First-principles data

SevenNet-l3i5+D3(BJ) (machine-learned potential) predicts that wurtzite CdS (-1% (10-10) biaxial strain) has a frequency of the lowest Γ-point optical mode (negative values denote imaginary frequencies) of 32.72 cm⁻¹. PET-MAD-S 1.6 (machine-learned potential) gives monoclinic Sn2Bi2SeTe4 in Cm (remark: without LO-TO splitting) a highest-frequency Γ mode without LO–TO splitting of 139 cm⁻¹. DFT-LDA gives tetragonal TlGaSe2 in I4/mcm a lattice parameter along the a axis of 7.825 Å, a cell parameter along the c axis of 6.314 Å, a crystal density of 7.423 g/cc and a mean nearest-neighbour (NN) spacing of 2.611 Å. As measured, TlGaSe2 (I4/mcm) has a = 8.053, c = 6.417 Å (TlSe type, high-pressure form II, X-ray diffraction) and a density of 6.72 g/cm³ (TlSe type, high-pressure form II, directly measured density). PBE0@PBE gives orthorhombic LiInO2 in Pna2_1 (at a pressure of 4 GPa) a calculated VBM–CBM gap of 3.79 eV. Measurements on LiInO2 (tetragonal, I41/amd) at ambient pressure find a band gap of 4.0 eV (powder, UV-vis diffuse reflectance). DFT (PBE) predicts that trigonal ordered MnSe0.5Te0.5 in P3m1 (remark: not the ground state) has a frequency of the lowest Γ-point optical mode (negative values denote imaginary frequencies) of 44.40 cm⁻¹. rSCAN gives monoclinic Si5C3 in Pm (-1% axial strain in the [100] direction) a calculated VBM–CBM gap of 0.00 eV. r2SCAN meta-GGA predicts that monoclinic K2Co2Ta4O13 in C2/m has a magnetic moment of 0.29 μB/atom. AM05+SOC gives cubic PtTaRu2 in Fm-3m (using the TiTaRu2 cell parameters) a density of electronic states g(E) within roughly 0.2 eV on either side of the Fermi level of 1.358 states/eV per atom and an average Fermi velocity of 2.555 10⁵ m/s. DFT (PBE) predicts that hexagonal ScN in P6_3/mmc has a crystal density of 4.110 g/cc, a mean nearest-neighbour (NN) spacing of 2.286 Å, a lattice parameter along the a axis of 3.155 Å, a cell parameter along the c axis of 5.527 Å and a shortest Sc–X distance (X any atom) of 2.286 Å. In the lab, ScN (B1, Fm-3m) shows a density of 4.21 g/cm³. r2SCAN meta-GGA gives orthorhombic ordered Ba0.5Sr0.5ZrO3 in Pmm2 (-1.5% axial strain in the [010] direction) (remark: doubtful) a hole eff. mass (directional harmonic avg.) of 1.400 m_e. DFT (PBEsol) predicts that cubic BaSrZrGeO6 in F-43m (remark: doubtful) has a hole eff. mass (directional harmonic avg.) of 1.159 m_e. r2SCAN+rVV10 gives tetragonal GeZr4O10 in I4/mmm (at a pressure of 12 GPa) an atomic volume of 10.2 A^3/atom. WC predicts that α2-Ti3Al (+1% axial strain in the [0001] direction) has an atomic volume of 16.3 A^3/atom. Measurements on unstrained Ti3Al (P63/mmc) find a volume of 16.72 Å³/atom (300 K, diffraction). bond-order (force field) predicts that monoclinic Cd6Se5Te in Cm has an atomic volume of 28.5 A^3/atom. PBEsol+D3(BJ) predicts that tetragonal Ga2AlPAs2 in I-4m2 (biaxially strained by -3.6% in the (100) plane, cell otherwise fixed) has a hole eff. mass (directional harmonic avg.) of 0.216 m_e, a strain energy per atom of 35.55 meV atom⁻¹ and an average in-plane stress (tensile positive) of -7.875 GPa. PBE+U gives cubic K2AgNiF6 in Fm-3m a magnetic moment of 0.10 μB/atom. DFT (PBEsol) predicts that rhombohedral TiTaCo8Cu2 in R3m (-3% axial strain in the [0001] direction) has an atomic volume of 11.3 A^3/atom. SevenNet-l3i5+D3(BJ) (machine-learned potential) predicts that monoclinic LaYTa2O8 in P2 has a modulus of rigidity (Hill average) of 63.35 GPa, a VRH Young's modulus of 165.1 GPa, a Poisson's ratio (Voigt–Reuss–Hill average) of 0.303, a polycrystalline longitudinal sound velocity of 5.435 km s⁻¹, a S-wave velocity of the polycrystalline material of 2.891 km s⁻¹ and a Debye temperature from elastic constants of 407.9 K. DFT (PBEsol) predicts that cubic ordered Al0.25Ga0.75Bi in P-43m has an atomic volume of 31.8 A^3/atom. WC predicts that orthorhombic ScBP2 in Amm2 (at a pressure of 12 GPa) has a density of electronic states g(E) within roughly 0.4 eV on either side of the Fermi level of 0.230 states/eV per atom. MACE-MPA-0+D3(BJ) (machine-learned potential) gives Mg2SnGeO6 in R3 a frequency of the lowest Γ-point optical mode (negative values denote imaginary frequencies) of 199.4 cm⁻¹. DFT (PBEsol) gives cubic Mg3Lu in Pm-3m a crystal density of 4.305 g/cc, a mean nearest-neighbour (NN) spacing of 3.233 Å, a lattice parameter along the a axis of 4.573 Å and an average distance from the Lu site to its 12 nearest neighbors of 3.233 Å. rev-vdW-DF2 predicts that VMoS3Se in P3m1 has a magnetic moment of 0.13 μB/atom. PET-OMat-S (machine-learned potential) gives HfZrO4 in P-4m2 (at 2 GPa) an atomic volume of 11.3 A^3/atom.